Calculated properties

DFT-r2SCAN run on hexagonal Ta₄Cu₃ (P6/mmm) finished: ΔH_f = 0.02 eV per atom
DFT-r2SCAN run on rhombohedral calcium fluorosilicate (CaSiF₆) (R3) finished: ΔH_f = -3.70 eV per atom [experiment: CaSiF6 (tetragonal): formation enthalpy -2824 kJ/mol (298.15 K)]
r2SCAN+rVV10 run on orthorhombic LiI·H₂O (Pmma) finished: ΔH_f = -1.23 eV per atom [experiment: LiH2IO (Pm-3m): formation enthalpy -590.5 kJ/mol (powder, 298.15 K, National Bureau of Standards evaluation of thermochemical measurements)]
DFT-r2SCAN run on rhombohedral Na₃Cu₃O₂S (R3̄m) finished: ΔH_f = -0.75 eV per atom
DFT-r2SCAN run on monoclinic gallium(III) oxide (Ga₂O₃) (Cc) finished: ΔH_f = -2.06 eV per atom [experiment: Ga2O3 (C2/m): formation enthalpy -1089 kJ/mol (298 K, Kubaschewski thermochemical tables)]
r2SCAN+rVV10 run on monoclinic TaTe₃ (P2₁/m) finished: ΔH_f = -0.29 eV per atom
r2SCAN+rVV10 run on cubic Rb₂CuRhF₆ (Fm3̄m) finished: ΔH_f = -2.31 eV per atom
r2SCAN+U run on orthorhombic Li₂Ni₅FeO₈ (Cmmm) finished: ΔH_f = -1.46 eV per atom
r2SCAN+rVV10 run on hexagonal KBa₃SrBi₃ (P6₃22) finished: ΔH_f = -1.05 eV per atom
r2SCAN+rVV10 run on PbHfO3 (R-3c) finished: ΔH_f = -2.81 eV per atom
optB86b-vdW run on hexagonal CsZnSb (P6₃/mmc) finished: ΔH_f = -0.43 eV per atom
DFT-r2SCAN run on Zr2In2Pb5C (P-3m1) finished: ΔH_f = -0.30 eV per atom
r2SCAN+rVV10 run on orthorhombic La₃Al₁₁ (Immm) finished: ΔH_f = -0.41 eV per atom [experiment: formation enthalpy -574 kJ/mol, or -0.425 eV per atom (give or take 0.021, by direct calorimetry)]
vdW-DF2 run on orthorhombic bromine chloride (BrCl) (Cmcm) finished: ΔH_f = -0.14 eV per atom
r2SCAN+rVV10 run on orthorhombic PrTiO₂N (P2₁2₁2₁) finished: ΔH_f = -3.02 eV per atom
DFT-r2SCAN run on orthorhombic WMo₄As₂Se₈ (Imm2) finished: ΔH_f = -0.57 eV per atom
DFT-PBEsol run on ilmenite LN finished: ΔH_f = -2.60 eV per atom [experiment: LiNbO3 (R3c): formation enthalpy -1338 kJ/mol]
DFT-r2SCAN run on tetragonal LiRhSi₄ (I4/mcm) finished: ΔH_f = -0.28 eV per atom
r2SCAN+U run on Cr2TeO6 (P42/mnm) finished: ΔH_f = -1.91 eV per atom
DFT-r2SCAN run on LaMgSnH (P-6m2) finished: ΔH_f = -0.68 eV per atom
r2SCAN+rVV10 run on orthorhombic Ba₂SrBiN (Amm2) finished: ΔH_f = -1.03 eV per atom
r2SCAN+rVV10 run on Mg2Cu (Pnma) finished: ΔH_f = -0.01 eV per atom [experiment: Mg2Cu (Fddd): formation enthalpy -29.41 kJ/mol (calorimetry)]
r2SCAN+rVV10 run on CsGaS2-mC16 (C2/c) finished: ΔH_f = -1.26 eV per atom
r2SCAN+rVV10 run on orthorhombic SrPdBi (Pnma) finished: ΔH_f = -0.83 eV per atom